| Crystal | Space group | System | Functional | Remark | Result | observed |
|---|---|---|---|---|---|---|
| Ca3SiSe | P3m1 | - | DFT-PBEsol | - | ΔEf -0.82 eV/atom | - |
| WTa4C5 | I4/m | - | DFT (r2SCAN) | - | electronic density of states near the Fermi level (within about 0.2 eV) 0.331 states/eV per atom | - |
| TiSiC2 | P6_3mc | +1.5% isotropic strain within the (0001) plane | DFT-PBEsol | - | effective mass of electrons 0.39 m_0 | - |
| MnO (manganese monoxide) | I-4m2 | -1.5% isotropic strain within the (001) plane | DFT (LDA) | - | volume per atom 11.2 Å^3/atom | unstrained MnO (Fm-3m): volume 10.99 Å³/atom (diffraction) |
| InAgO3 | R3m | - | DFT (r2SCAN) | - | electronic density of states near the Fermi level (within about 0.2 eV) 0.267 states/eV per atom | - |
| AlBNP | P3m1 | - | DFT (r2SCAN) | - | volume per atom 11.4 Å^3/atom | - |
| Hg3SnS2Te2 | P4/mmm | - | PET-OMat-S (machine-learned potential) | - | ΔEf -0.05 eV/atom | - |
| LiNbO3-type magnesium metatitanate | R3c | - | r2SCAN+rVV10 | - | Debye temperature (elastic) 743.0 K | MgTiO3 (R-3): Debye temperature 687 K (from elastic constants, from the density and sound velocities measured by Liebermann) |
| GaTh | R-3m | - | DFT-PBEsol | - | ΔEf -0.23 eV/atom | - |
| PtFeLaSi2 | I-4m2 | - | DFT (r2SCAN) | - | electronic density of states near the Fermi level (within about 0.2 eV) 0.418 states/eV per atom | - |
| Ba2TaSnO6 | P4/mmm | - | SevenNet-l3i5 (machine-learned potential) | - | K0 102 GPa | - |
| AlGaCu2O4 | P-3m1 | [11-20] axis strained uniaxially by +0.5% | DFT-PBEsol | - | effective mass of electrons 0.54 m_0 | - |
| TlBiCr2O6 | Pmm2 | - | TPSS | - | net magnetic moment μ 0.40 μB/atom | - |
| ordered RuGe0.5Si0.5 | P2_1 | - | SevenNet-l3i5 (machine-learned potential) | - | Voigt–Reuss–Hill shear modulus 49.26 GPa; Young's modulus E in the Hill approximation 132.6 GPa; isotropic Poisson ratio (VRH) 0.346; aggregate compressional wave velocity VP 4.841 km s⁻¹; vt (polycrystal) 2.347 km s⁻¹; Debye temperature (elastic) 325.3 K | - |
| NiO (nickel(II) oxide) | R-3m | - | PBE+U | - | calculated E_gap 3.61 eV | band gap 3.5 eV (4 K, optical reflectivity) |
| SnGeSi2O8 | C2 | +3% isotropic strain within the (001) plane | DFT-PBE | - | strain energy per atom 3.594 meV/atom; average in-plane stress (tensile positive) 1.166 GPa | - |
| GaInPAs | P3m1 | [0001] axis strained uniaxially by -3% | DFT (LDA) | without LO-TO splitting | top zone-centre optical mode 365 cm^-1 | - |
| Al6PAs3Sb2 | P3m1 | at 2 GPa | DFT-PBE | - | volume per atom 24.4 Å^3/atom | - |
| BiSbO4 (bismuth antimonate) | Cmmm | - | DFT-PBEsol | doubtful | effective mass of electrons 0.37 m_0 | - |
| Na4AuBiS4 | C2/m | -1.2% uniaxial strain along [010] | DFT-PBEsol | - | unit-cell edge length a 13.94 angstrom; unit-cell edge length b 3.822 angstrom; lattice parameter c 11.19 angstrom; D_calc 4.355 g/cm^3; avg. NN distance rNN 2.658 angstrom; shortest Bi–neighbor distance in the first coordination shell 2.753 angstrom | - |
| GaReBe4 | F-43m | - | DFT (r2SCAN) | - | calculated E_gap 0.00 eV | - |
| Ni5PtSi3 | Amm2 | -1.2% isotropic strain within the (001) plane | DFT-PBEsol | doubtful | unit-cell edge length a 3.030 angstrom; unit-cell edge length b 10.61 angstrom; lattice parameter c 6.422 angstrom; longest Pt bond length in the first coordination shell 2.403 angstrom | - |
| rock-salt titanium mononitride | - | - | DFT-PBE | - | volume per atom 9.6 Å^3/atom | volume 9.51 Å³/atom (diffraction) |
| BiNiNa2F7 | Ima2 | - | PBE+U | - | highest spin moment of any atom 1.830 μB | - |